Computed values

According to r2SCAN, HfFe$_{6}$Al$_{6}$ (Immm) has a magnetic moment of 0.91 μB per atom. At the HSE06 level, InCr$_{3}$Re$_{2}$Se$_{8}$ (R-3m) shows a calculated least direct gap of 0.11 eV. At the r2SCAN level, Ga$_{2}$Ti$_{5}$N$_{3}$ (R-3m) shows a resistivity at 300 K of a square wire 8 nm wide in r2SCAN, with any correction for spin-orbit coupling of 69.5 μΩ cm, a Drude lifetime of the electrons at 300 K in r2SCAN, with any correction for spin-orbit coupling of 9.9 fs, a phonon-limited resistivity at 77 K by Ziman's formula of 4.29 μΩ cm, a plasma energy in r2SCAN, with any correction for spin-orbit coupling of 2.94 eV, a rise of the phonon-limited resistivity with temperature at 300 K in r2SCAN, with any correction for spin-orbit coupling of 0.449 % per K and a ratio of the highest to the lowest resistivity by direction in r2SCAN, with any correction for spin-orbit coupling of 1.38. According to r2SCAN+rVV10, VTe5 (Cmcm) has a formation energy of -0.20 eV per atom. At the Boltzmann equation in r2SCAN+U, with Ba's mass set to 28 level, BaHo$_{2}$NiO$_{5}$ (Immm) (temperature: 300, mass of: Ba, mass: 28.0) (remark: without scattering by spins) shows a lattice thermal conductivity along b at 300 K by the Boltzmann equation in r2SCAN+U, with one element's mass changed of 3.52 W/(m K) and a lattice thermal conductivity along c at 300 K by the Boltzmann equation in r2SCAN+U, with one element's mass changed of 3.41 W/(m K). At the r2SCAN level, ScVO (P4/nmm) shows a density of 5.14 g/cm³, an energy above competing phases of -4 meV/atom, a cohesive energy of 5.98 eV/atom and a states at Fermi level of 0.37 per eV per atom. At the HSE06+D3 level, alpha-BeCl$_{2}$ shows a calculated band gap of 7.88 eV. At the r2SCAN level, SnS$_{2}$ (Fd-3m) shows an electronic permittivity of 6.45. As measured, SnS2 (P-3m1) has an electronic permittivity of 5.7 (along c). At the r2SCAN level, the (021) surface of orthorhombic BaNb$_{2}$O$_{6}$ (C222$_{1}$) shows a surface energy of 1.00 J/m². According to r2SCAN, the (201) surface of orthorhombic BaZn$_{2}$As$_{2}$ has a surface energy of 0.65 J/m². According to PBEsol, Sc$_{5}$Bi$_{4}$Te (I4/m) has a shear modulus of 35 GPa and a Young's modulus of 90 GPa. At the r2SCAN level, Nd2Ga7 (Fm-3m) shows a volume of 20.6 Å³ per atom. At the r2SCAN level, TbAl2 (Fd-3m) shows a density of 5.84 g/cm³, an energy above competing phases of -91 meV/atom and a states at Fermi level of 0.73 per eV per atom. Experiment gives it a density of 5.807 g/cm³ (X-ray density). According to HSE06, Ag$_{2}$In$_{2}$GeS$_{6}$ (Cc) has a calculated least direct gap of 2.02 eV and a calculated band gap with spin-orbit coupling of 2.02 eV. When it is measured, the band gap is 2.3 eV (monoclinic) and the optical gap is 2.0 eV (single crystal, 200 K). At the r2SCAN, for the best-conducting or the mean polarisation level, Sr$_{3}$PtZn$_{3}$ (C2/m) (remark: above a zero of ε1 at 6.86 eV that is too damped to count) shows an energy of the lowest plasmon for the best-conducting or the mean polarisation of 10.65 eV. At the r2SCAN level, Fe$_{3}$Co (P4/mmm) shows a largest atomic moment of 2.87 μB, a magnetisation of 2.48 T, a size of the spin polarisation at Fermi level of 18 % and a lead of parallel spins over the best other order of 220 meV per magnetic atom. In the lab, Fe3Co (phase not stated) shows a saturation magnetisation of 2.504 T (298 K).